Simulation summary

Compound; Space group; Theory; Remark; Theoretical E_g [eV]; expt.
cubic Bi4Si3O12; I-43d; HSE06; -; 5.32; optical gap 4.35 eV (single crystal, transmission cut-off wavelength)
triclinic Na2SnO2; P-1; G0W0 with spin-orbit coupling; -; 2.87; -
triclinic Ag16Al15AsTe8Se24; P1; r2SCAN; -; 1.49; -
orthorhombic Na2Te2O7; Imma; HSE06; -; 2.75; -
Y2Te3; Fddd; HSE06; -; 1.29; -
tetragonal ordered BeTe0.75Se0.25; P-4m2; HSE06; -; 2.60; -
orthorhombic Tm2TiO5; Cmcm; HSE06; 4f levels left out; 4.91; -
Ba2CaTeO6; Fm-3m; HSE06; -; 5.32; -
tetragonal Hg4CdTeSe4; I-4m2; PBEsol; -; 0.00; -
Si2(CN2)N2; Aea2; HSE06; -; 5.79; -
CuCd2InS4; I-42m; HSE06; -; 1.50; -
triclinic Ag7CuGa8Se8S8; P1; DD-r2SCANH with spin-orbit coupling; -; 2.00; -
monoclinic VO(AsO4); P2_1/c; DD-r2SCANH with spin-orbit coupling; -; 4.90; -
Cd2ZnTe2Se; Cmc21; G0W0 with spin-orbit coupling; -; 1.80; -
monoclinic Zn2Sn2SbP3; C2; r2SCAN+rVV10; -; 0.67; -
orthorhombic BaSm2O4; Pnma; HSE06; 4f levels left out; 4.62; -
wolframite InTaO4; P2/c; B3LYP; -; 5.45; -
matlockite-type BaHCl; -; HSE06; -; 4.52; -
tetragonal Zr7Pd3; P4/mmm; r2SCAN; -; 0.00; -
orthorhombic Ca2In2O5; Pnma; HSE06; -; 2.71; -
rhombohedral GeSe; R3m; r2SCAN+rVV10; -; 0.48; GeSe (orthorhombic, Pnma): band gap 1.16 eV
orthorhombic RaV2O6; Pnma; r2SCAN; -; 3.13; -
monoclinic PbAl2Ge2O8; P2_1/c; HSE06; -; 5.69; -
tetragonal Sc5Ru4Au; P4/mmm; r2SCAN; -; 0.00; -
monoclinic Mg17GaAl11; Cm; MS2; -; 0.00; -
orthorhombic ThHf4N6; Cmcm; HSE06; -; 0.00; -
triclinic CuTi7(CO3)16; P-1; HSE06; -; 0.35; -
Ca2P2Se6; P21/c; HSE06; -; 3.14; -
orthorhombic RbMgAuS2; Cmme; HSE06; -; 3.08; -
triclinic LiSmW2O8; P-1; r2SCAN; 4f levels left out; 3.91; -
triclinic Sc3Ga5O12; P-1; r2SCAN; -; 3.96; -
rhombohedral ZnInGaO4; R3m; an optimally tuned hybrid with spin-orbit coupling; -; 3.71; ZnInGaO4 (R-3m): band gap 3.27 eV (powder, optical gap)